DFT results

At the WC level, cubic perovskite cesium magnesium fluoride (-3% uniaxial deformation along [111]) shows a reciprocal of the direction-averaged inverse hole effective mass of 1.158 mₑ.

At the DFT (PBEsol) level, IrNiGe2 (Pmn21) shows a density of states within about 0.2 eV of the Fermi energy of 0.185 states/eV per atom.

According to optB86b-vdW, KMgLuH6 (P3m1) has a reciprocal of the direction-averaged inverse hole effective mass of 0.382 mₑ.

According to CHGNet 0.3.0 (machine-learned potential), Li₄ReO₄ (I4/m) (remark: doubtful: it relaxed to a cell whose proportions differ from the given one's by over 8%) has a modulus of rigidity (Hill average) of 38.97 GPa, a polycrystalline Young's modulus (Hill) of 105.8 GPa, an elastic stiffness coefficient c11 of 200.6 GPa, an elastic stiffness coefficient c12 of 118.4 GPa, an elastic stiffness coefficient c13 of 49.67 GPa and an elastic stiffness coefficient c33 of 281.9 GPa.

At the PET-OMat-S+D3(BJ) (machine-learned potential) level, ordered Hf₀.₅Zr₀.₅O₂ (P4̄m2) (under biaxial strain of +1.5% in the (001) plane) shows a strain-induced change in total energy of 8.732 meV/atom and a mean in-plane stress (negative in compression) of 8.162 GPa.

At the PBE+U level, Ca₂InCoO₅ (Cc) shows a total magnetic moment per atom of 0.00 Bohr magnetons per atom.

At the optB88-vdW level, LaIr₃ (R3̄m) (under biaxial strain of +0.8% in the (0001) plane) shows a calculated band gap Eg of 0.00 eV. Measurements on unstrained LaIr3 (R-3m) find a band gap of 0 eV (a metal, no gap).

According to MACE-MPA-0+D3(BJ) (machine-learned potential), In₃Al₃AsSb₅ (Pmm2) (under biaxial strain of +1% in the (001) plane) has an atomic volume of 30.7 Å³ per atom.

According to PBE0@PBE, Pb₃SeO₆ (P2₁/m) (using the Pb₃SO₆ cell parameters) has a calculated band gap Eg of 3.91 eV.

At the HSEsol level, Mo₄InSe₈ (F4̄3m) shows a calculated band gap Eg of 0.00 eV.

According to DFT (PBEsol), ordered PbS₀.₃₇₅Se₀.₆₂₅ (P2/m) has an atomic volume of 27.3 Å³ per atom.

According to revTPSS, ordered Mg₀.₂Hg₀.₄Zn₀.₄S (Imm2) has a CBM effective mass of 0.14 mₑ.

At the HSE06@PBE level, rubidium magnesium fluoride (Pm3̄m) (using the CsMgF₃ cell parameters) shows a calculated Eg (direct) of 9.059 eV.

At the PBE+D3(BJ) level, W4S5Te3 (Pm) (at 1 GPa) shows a d_max from W to its first coordination shell of 2.715 Å and a relative change in volume ΔV/V0 of -1.866 %.

At the optB88-vdW level, Hf6AlSiC4 (P-6m2) shows an atomic volume of 14.8 Å³ per atom.

According to MACE-MPA-0 (machine-learned potential), NbWCo₆ (P6̄m2) (under biaxial strain of +2.4% in the (0001) plane) has a strain-induced change in total energy of 19.20 meV/atom and a mean in-plane stress (negative in compression) of 10.27 GPa.